GaFeRh<sub>2</sub> (P2<sub>1</sub>, #4), (100) face by DFT (r2SCAN) => r²SCAN adsorption energy of O 0.47 eV
PdSr<sub>2</sub>O<sub>3</sub> (Imm2, #44) by r2SCAN+rVV10 => cell volume per atom 14.9 Å³/atom; vs measured: PdSr2O3 (Immm): volume = 15.10 Å³/atom (diffraction)
scheelite-type strontium molybdate (I4<sub>1</sub>/a, #88) by DFT (r2SCAN) => area-averaged γ of the equilibrium crystal shape (ECS) 0.60 J/m2, area fraction of the dominant facet family in the Wulff shape 51 %, flatness of the equilibrium crystal shape 1.18, crystal elongation from the Wulff construction 1, ECS sphericity 0.93, E<sub>form</sub> (5 nm NP) -2.701 eV per atom
Ti<sub>3</sub>HfSr<sub>4</sub>O<sub>12</sub> (P4/mnc, #128) by hybrid DFT (HSE06) => cell volume per atom 12.3 Å³/atom
arsenic pentoxide (C2/c, #15) by hybrid DFT (HSE06) => theoretical E<sub>g</sub>^dir 3.96 eV, theoretical band gap with SOC 3.94 eV, volumetric mass density 4.74 g cm⁻³, signed distance to the hull of all other phases (positive above) 36 meV per atom; vs measured: As2O5 (amorphous): density = 4.32 g/cm³ (298 K)
Ti2Cd2N (P-3m1) by DFT (r2SCAN) => enthalpy of formation -0.91 eV per atom
Al<sub>2</sub>Zn<sub>4</sub>AgLiO<sub>8</sub> (Pm, #6) by hybrid DFT (HSE06) => theoretical E<sub>g</sub>^dir 2.94 eV, theoretical band gap with SOC 2.61 eV
Cu3Ga2Al9O18 (P-1) by DFT (r2SCAN) => total magnetic moment per atom 0.00 μ_B/atom
NiFeP<sub>6</sub> (Pna2<sub>1</sub>, #33) by DFT (r2SCAN) => bulk modulus K 144 GPa
LiNiSn (P63/mmc), (11-20) surface by RPBE => RPBE ΔE<sub>ads</sub>(*H) -0.34 eV
ThCN (C2/m) by DFT (r2SCAN) => volumetric mass density 8.42 g cm⁻³, cohesive energy E<sub>c</sub> 7.26 eV per atom
TlNi15CrSi7O32 (Cm) by r2SCAN+U => enthalpy of formation -1.97 eV per atom
AlGaCu<sub>2</sub>O<sub>4</sub> (Pc, #7) by hybrid DFT (HSE06) => theoretical E<sub>gap</sub> 1.47 eV; vs measured: CuAl0.5Ga0.5O2 (alloy, R-3m): band gap = 2.84 eV (optical absorption)
M-gadolinium tantalate by DFT (r2SCAN) => largest atomic magnetic moment 6.88 μ_B, volume magnetization μ<sub>0M</sub> 0.00 T, energy change from FM to the most stable non-FM ordering -1 meV per magnetic atom; vs measured: saturation moment per atom = 1.147 μB (powder, saturating magnetisation at 2 K and 9 T)
Co18Au20Ge3 (P-3) by DFT (r2SCAN) => theoretical E<sub>gap</sub> 0.00 eV
Ga<sub>4</sub>W (Im-3m, #229), (110) face, slab: large by RPBE => RPBE ΔE<sub>ads</sub>(*H) -0.25 eV
rubidium cadmium bromide (Pnma, #62) by r2SCAN+rVV10 => volumetric mass density 4.73 g cm⁻³, signed distance to the hull of all other phases (positive above) -24 meV per atom, cohesive energy E<sub>c</sub> 2.78 eV per atom; vs measured: density = 4.68 g/cm³ (NH4CdCl3 type)
CoMnTi (Imma, #74), (010) face by DFT (r2SCAN) => surface energy per unit area 2.28 J/m2
Sn3GeO8 (C2/c) by DFT (r2SCAN) => cell volume per atom 11.1 Å³/atom
Cu<sub>2</sub>SrSi<sub>2</sub> (I4/mmm, #139) by DFT (r2SCAN) => area-averaged γ of the equilibrium crystal shape (ECS) 1.04 J/m2, area fraction of the dominant facet family in the Wulff shape 40 %, flatness of the equilibrium crystal shape 1.13, crystal elongation from the Wulff construction 1, ECS sphericity 0.94, E<sub>form</sub> (5 nm NP) -0.233 eV per atom
Li10Co(AsO4)4 (Pm) by r2SCAN+U => bulk modulus K 67 GPa
Sr<sub>3</sub>SbO (Pm-3m, #221) by DFT (r2SCAN) => modulus of rigidity 27 GPa, E-modulus 68 GPa
MgZnBe2Te4 (C2221) by HSE06 with spin-orbit coupling where it matters, at 300 K => m*<sub>DOS</sub>,h (HSE06) 0.52 m₀
CdRh2Se4 (Fd-3m) by r2SCAN+rVV10 => volumetric mass density 6.97 g cm⁻³, signed distance to the hull of all other phases (positive above) 11 meV per atom, cohesive energy E<sub>c</sub> 3.97 eV per atom